DFT results

1. V₄TiB₄P₃ (#187): phonons alone in PBEsol, at 300 K electron λ_mfp(300 K) 11.5 nm
2. SrCa₂O₆ (#5): hybrid DFT (HSE06) computed smallest valence-to-conduction band separation at the same k-point 5.63 eV
3. Tm₃Li₂PS₄ (#156): hybrid DFT (HSE06) (remark: 4f levels left out) computed smallest valence-to-conduction band separation at the same k-point 2.51 eV
4. WTiB₂O₈ (#119): DFT (r2SCAN) formation energy -2.62 eV per atom
5. AlMo₂B₂ (#127): DFT (r2SCAN) crystal density 7.38 g/cm3, cohesive energy E_c 5.94 eV per atom, D(E_F) 0.451 per eV per atom
6. BaSn(PO4)2 (C2/m): DFT (r2SCAN) total magnetic moment per atom 0.00 μ_B/atom
7. InMg₂KCl₆ (#11): HSE06+D3 computed E_gap 4.42 eV
8. Cs2TlBiCl6 (Fm-3m): r2SCAN+rVV10 crystal density 4.09 g/cm3, decomposition energy ΔE_d (compound minus competing phases) 34 meV/atom, cohesive energy E_c 3.14 eV per atom
9. cuprous chromite (CuCrO₂) (#62): r2SCAN+U electron DOS mass 3.04 m₀, smallest splitting between the lowest and next conduction bands near the conduction band minimum 0.42 eV, smallest principal value of the conduction-band effective mass tensor 1.54 m₀, effective electron mass m_n* in the direction of largest mass 3.07 m₀, energy of the next band above the CBM at the same k-point, relative to the CBM 0.66 eV, hole density-of-states effective mass 2.97 m₀
10. NiCa₂H₆ (#139): DFT (r2SCAN) maximum phonon frequency ω_max at the Gamma point (no NAC) 1814 1/cm, wavenumber of the softest optical phonon 154 1/cm, vibrational frequency of H with all other atoms fixed 1059 1/cm
11. PtBaGe₃ (#107): phonons alone in PBEsol, at 300 K electron λ_mfp(300 K) 10.1 nm
12. HgNa (#65): DFT (r2SCAN) cell volume per atom 25.1 Å³/atom; vs experimental value: HgNa (Cmcm): volume = 25.26 Å³/atom (diffraction)
13. AcHO (#129): the Bethe-Salpeter equation (on r2SCAN's bands) BSE binding energy of the lowest singlet exciton 0.357 eV, E(first non-dark singlet) − E(S_1) 200 meV
14. In₃Cs (#119): hybrid DFT (HSE06) computed E_gap 0.24 eV
15. monoclinic terbium niobate: PBEsol, at 300 K with vibrations V(300 K) from PBEsol including phonons 12.34 Å³/atom; vs experimental value: volume = 12.99 Å³/atom (296 K, diffraction)
16. antifluorite distrontium silicide: DFT (r2SCAN) total magnetic moment per atom 0.00 μ_B/atom
17. Hf₂PbBaS₆ (#31): r2SCAN+rVV10 static dielectric constant κ 59.5
18. NaNbO2 (P63/mmc): DFT (r2SCAN) crystal density 5.64 g/cm3, decomposition energy ΔE_d (compound minus competing phases) -88 meV/atom, cohesive energy E_c 5.76 eV per atom
19. baddeleyite-type niobium oxynitride: DFT (r2SCAN) computed Kane energy parameter of the lowest vertical band-to-band transition 0.36 eV
20. PbBa (#63): r2SCAN with spin-orbit coupling E_inv (r2SCAN, negative for inverted bands) -1.60 eV
21. Mg₂BaP₂ (#164): an independent-particle absorption spectrum (r2SCAN, shifted to HSE06's gap) electronic contribution to the relative permittivity at the independent-particle level 7.07, IPA birefringence Δn(0) in the static limit 0.059, static refractive index in the independent-particle approximation 2.66, variation of the optical absorption onset with polarisation 0.00 eV, computed absorption onset relative to the band gap 0.71 eV
22. CsAc2CuSeS3 (Cmcm): DFT (r2SCAN) crystal density 5.62 g/cm3, decomposition energy ΔE_d (compound minus competing phases) 0 meV/atom, cohesive energy E_c 4.79 eV per atom
23. IrTe3 (P-31m): hybrid DFT (HSE06) computed smallest valence-to-conduction band separation at the same k-point 0.53 eV
24. rhombohedral potassium iodate: r2SCAN, of the electrons alone, at long wavelengths optical index n 1.847, refractive index anisotropy (Δn) 0.137; vs experimental value: KIO3 (triclinic, P1): refractive index = 1.8343 (single crystal, at 589 nm, greatest principal value, 298 K)
25. chromium sulfide bromide (CrSBr) (#216): r2SCAN+rVV10 m_e* 0.66 m₀
26. CdPtCa (#189), wavelength: 633, thickness: 10: DFT (r2SCAN) plasma energy (minimum over polarisation directions) 3.99 eV, second-highest principal plasma energy divided by the highest 1, reflectance (633 nm) 64 %, quasi-static Q_LSPR (−ε_1/ε_2) at 633 nm 0.60, L* value 83, colour coordinate a* -1
27. Cu₂NaSi (#166): DFT (r2SCAN) formation energy -0.07 eV per atom
28. ThSc (Fd-3m): r2SCAN+rVV10 cell volume per atom 28.0 Å³/atom
29. filled skutterudite CaOs4Sb12 (Im-3): PBEsol, Reuss's bound at 300 K Reuss-averaged bulk modulus at room temperature (PBEsol) 103.2 GPa
30. Cs₂GeCl₂F₄ (#139): r2SCAN+rVV10 formation energy -2.61 eV per atom
31. NaSiB₃ (#166): DFT (r2SCAN) formation energy -0.15 eV per atom
32. GaRuCoY₂ (#44): DFT (r2SCAN) formation energy -0.41 eV per atom